Computed values

Task: estimate the r2SCAN+D3(BJ) result for triclinic ordered Al0.5In0.25Ga0.25Se0.5S0.5 (P1, No. 1).
Answer: atomic volume 25 A^3/atom

Experimentally, unstrained LaGa2 (P6/mmm) has a volume of 23.71 Å³/atom (diffraction).
Task: estimate the DFT-PBEsol result for LaGa2 (P6/mmm) (-2.4% biaxial strain in the (11-20) plane).
Answer: atomic volume 22 A^3/atom

Q: What does DFT-PBEsol give for tetragonal Zr2Mn2CGe2 (I4/mmm, No. 139)?
A: The atomic volume is 14 A^3/atom.

Q: What does SevenNet-0 (machine-learned potential) give for tetragonal InPt2Zr (P42/mmc, No. 131) (remark: doubtful: it relaxed to a cell whose proportions differ from the given one's by over 8%)?
A: The atomic volume is 19 A^3/atom.

Task: estimate the DFT-PBEsol result for tetragonal CuRhCr2 (P4/mmm, No. 123).
Answer: atomic volume 12 A^3/atom

Q: What does MS1 give for rhombohedral Ga2InBSb4 (R3m, No. 160)?
A: The atomic volume is 28 A^3/atom.

Task: estimate the DFT (r2SCAN) result for trigonal Ga4NSb3 (P3m1, No. 156).
Answer: atomic volume 24 A^3/atom

Q: What does MACE-MPA-0 (machine-learned potential) give for orthorhombic Bi2CoZr2Hf4 (Amm2, No. 38)?
A: The atomic volume is 22 A^3/atom.

When unstrained NaVS2 (R3m) is measured, the volume is 16.98 Å³/atom (diffraction).
Q: What does SevenNet-0 (machine-learned potential) give for NaVS2 (R3m) (-1% uniaxial strain along [11-20]) (remark: not the ground state)?
A: The atomic volume is 18 A^3/atom.

Task: estimate the DFT (r2SCAN) result for orthorhombic PtSnS2Te2 (Imm2, No. 44) (uniaxially strained by -1% along [010]).
Answer: atomic volume 27 A^3/atom

Q: What does DFT (r2SCAN) give for orthorhombic MnSr3N3 (Cmcm, No. 63)?
A: The atomic volume is 18 A^3/atom.

Q: What does DFT-PBEsol give for tetragonal K2GeI6 (I4/m, No. 87)?
A: The atomic volume is 37 A^3/atom.

Task: estimate the hybrid DFT (HSE06) result for monoclinic Co2W (C2/m, No. 12) (P = 12 GPa).
Answer: atomic volume 11 A^3/atom

Task: estimate the hybrid DFT (HSE06) result for monoclinic HgSn2Pb2S5 (Cm, No. 8) (+0.5% equibiaxial strain in (001)).
Answer: atomic volume 26 A^3/atom

Q: What does DFT (r2SCAN) give for trigonal ordered In0.5Ga0.5P (P3m1, No. 156) (-1.5% equibiaxial strain in (0001))?
A: The atomic volume is 22 A^3/atom.

Task: estimate the r2SCAN-L result for cubic AlFe4Co8Si3 (Pm-3m, No. 221).
Answer: atomic volume 11 A^3/atom

Task: estimate the BEEF-vdW result for monoclinic Y2LaCaTe4 (P2/m, No. 10).
Answer: atomic volume 32 A^3/atom

Task: estimate the PET-OMat-S (machine-learned potential) result for orthorhombic AuAgNa2Te2 (Pmmn, No. 59).
Answer: atomic volume 28 A^3/atom

Q: What does r2SCAN+D3(BJ) give for monoclinic SnBr2I2 (C2/c, No. 15) (P = 0.5 GPa)?
A: The atomic volume is 39 A^3/atom.

Q: What does MACE-MPA-0 (machine-learned potential) give for tetragonal SnAuCo2 (P4/mmm, No. 123)?
A: The atomic volume is 15 A^3/atom.

Q: What does PET-OMat-S+D3(BJ) (machine-learned potential) give for SnZrBr6 (C2/m)?
A: The atomic volume is 33 A^3/atom.

Q: What does MACE-MPA-0 (machine-learned potential) give for monoclinic NiIrPt2Si4 (Pm, No. 6)?
A: The atomic volume is 14 A^3/atom.

Q: What does DFT-PBEsol give for tetragonal PbTa2 (I4/mmm, No. 139)?
A: The atomic volume is 19 A^3/atom.

Task: estimate the DFT (r2SCAN) result for hexagonal TlY2RbSe4 (P-6m2, No. 187).
Answer: atomic volume 30 A^3/atom